Computed values

Calculations on Li5S2Cl [P3m1] with r²SCAN yield a formation energy from the elements of -1.62 eV atom⁻¹.

With r²SCAN, we obtain for Na2O2 [P63/mmc] a high-frequency dielectric constant of 2.47, a frequency of the lowest-lying optical mode of 107 1/cm, a wavenumber of the highest vibrational mode at the Brillouin zone center with TO–LO splitting of 782 1/cm and a Pekar factor 1/ε$_∞$ − 1/ε_0 of 0.243.

With r²SCAN, we obtain for orthorhombic LaAl$_3$P$_4$ [Ama2] a magnetic moment per atom of 0.00 μB/atom.

With PBEsol, we obtain for tetragonal BaLa$_2$BeO$_5$ [I4/mcm] a high-frequency dielectric constant of 4.84, a lowest Γ-point optical vibrational wavenumber of 51 1/cm, a wavenumber of the highest vibrational mode at the Brillouin zone center with TO–LO splitting of 739 1/cm and an average polar-mode frequency ⟨ω⟩ of 193 1/cm.

With r²SCAN, we obtain for tetragonal PmCuOSe [P4/nmm] an atomic volume of 17.2 Å^3/atom.

With PBEsol, we obtain for tetragonal ScRuSb [I4/mmm] an atomic volume of 19.4 Å^3/atom.

With r²SCAN+rVV10, we obtain for orthorhombic BaTi$_2$O$_5$ (BT2) [Pnma] an atomic volume of 13.6 Å^3/atom. In experiments on BaTi2O5 (C2), the volume is 12.70 Å³/atom (293 K, diffraction).

Calculations on TlPSe2S [Immm] with r²SCAN+rVV10 yield a frequency of the lowest-lying optical mode of 22 1/cm, a wavenumber of the highest vibrational mode at the Brillouin zone center with TO–LO splitting of 519 1/cm and a ν(Tl) for oscillation in unison with its own images of 35 1/cm.

With r²SCAN, we obtain for tetragonal SrCd$_4$Ge$_3$ [P4/mmm] a mass density of 6.62 g/cm^3, a decomposition energy (negative if stable) of 51 meV/atom, a cohesive energy of the solid of 2.41 eV atom⁻¹ and a Fermi-level density of states of 0.17 per eV per atom.

Calculations on BiSI [Pmmn] with r²SCAN+rVV10 yield a formation energy from the elements of -0.45 eV atom⁻¹. Measurements on BiSI (Pnma) find a formation enthalpy of -121.2 kJ/mol, or -0.4187 eV/atom (powder, 298 K, EMF with an ionic-liquid electrolyte).

Calculations on PrPd2Hg4Tl3 [I-4m2, no. 119] with PBEsol yield an atomic volume of 23.5 Å^3/atom.

Calculations on YInSb2O8 [P2/c] with a calculation of effective masses (r²SCAN on HSE06's structure, without spin-orbit coupling) yield a splitting between the spin-up and spin-down valence band maxima of 0.00 eV.